Simulation summary

LAK run on HfZrO4 in Cmmm, #65 finished: atomic volume = 13 A^3/atom
r²SCAN+D3(BJ) run on Hf3SSe5 in R3, #146, under biaxial strain of -1% in the (0001) plane finished: atomic volume = 24 A^3/atom
DFT-PBEsol run on ScAlO3 in R32, #155, under biaxial strain of -1.5% in the (11-20) plane finished: atomic volume = 10 A^3/atom [lab value: unstrained ScAlO3 (Pnma): volume = 9.30 Å³/atom (293 K, diffraction)]
DFT-PBE run on CuAu-ordered Ga2SbAs in P-4m2, #115 finished: atomic volume = 27 A^3/atom
DFT-PBEsol run on Ge5Si3C2 in R3m, +3% biaxial strain in the (0001) plane finished: atomic volume = 18 A^3/atom
PET-OMat-S (machine-learned potential) run on HfVTiN3 in P3m1, #156 finished: atomic volume = 10 A^3/atom
RPBE run on InTiAs2 in P3m1, #156 finished: atomic volume = 28 A^3/atom
PET-OMat-S+D3(BJ) (machine-learned potential) run on AlBN2 in Pmm2 finished: atomic volume = 12 A^3/atom
DFT-PBEsol run on PbSi2N4 in Pm, #6 finished: atomic volume = 12 A^3/atom
PET-OMat-S (machine-learned potential) run on TiCo2 in P6_3/mmc, #194 finished: atomic volume = 12 A^3/atom [lab value: TiCo2 (Fd-3m): volume = 12.55 Å³/atom (diffraction)]
DFT-PBEsol run on ReCoCuPb in F-43m finished: atomic volume = 15 A^3/atom
MACE-MPA-0 (machine-learned potential) run on Li2NbBiO6 in R3, #146 finished: atomic volume = 12 A^3/atom
DFT-PBE run on TaTi3C4 in Pm-3m, #221 finished: atomic volume = 10 A^3/atom
Tersoff (force field) run on wurtzite BeO, +3% [0001] uniaxial strain finished: atomic volume = 8 A^3/atom [lab value: unstrained BeO (P63mc): volume = 6.90 Å³/atom (diffraction)]
PET-MAD-S 1.6 (machine-learned potential) run on rutile GeO2 in P4_2/mnm, #136, at 4.5 gigapascals finished: atomic volume = 9 A^3/atom [lab value: GeO2 (P42/mnm) at ambient pressure: volume = 9.23 Å³/atom (diffraction)]
DFT-PBE run on CuCo2Ge2 in Pmma, #51 finished: atomic volume = 13 A^3/atom
SevenNet-0 (machine-learned potential) run on Cu2FeSn in Amm2, #38 finished: atomic volume = 14 A^3/atom
DFT (LDA) run on simple cubic Ge in Pm-3m, #221 finished: atomic volume = 19 A^3/atom [lab value: Ge (Fd-3m): volume = 22.63 Å³/atom (diffraction)]
DFT-PBE run on IrCoNi2Si4 in Pm, +3% biaxial strain in the (001) plane finished: atomic volume = 13 A^3/atom
PET-MAD-S 1.6 (machine-learned potential) run on Hf2Au in I4/mmm, #139 finished: atomic volume = 20 A^3/atom [lab value: volume = 20.19 Å³/atom (diffraction)]
DFT (LDA) run on Ga4As3N in P-43m finished: atomic volume = 19 A^3/atom
DFT-PBEsol run on In2GaN3 in Cm, #8, under biaxial strain of -0.5% in the (010) plane finished: atomic volume = 14 A^3/atom
PET-MAD-S 1.6 (machine-learned potential) run on beta-Ge3N4 in P63/m, -0.75% biaxial strain in the (0001) plane finished: atomic volume = 12 A^3/atom
PET-MAD-S 1.6 (machine-learned potential) run on WC-type NbN in P-6m2 finished: atomic volume = 11 A^3/atom [lab value: volume = 10.44 Å³/atom (diffraction)]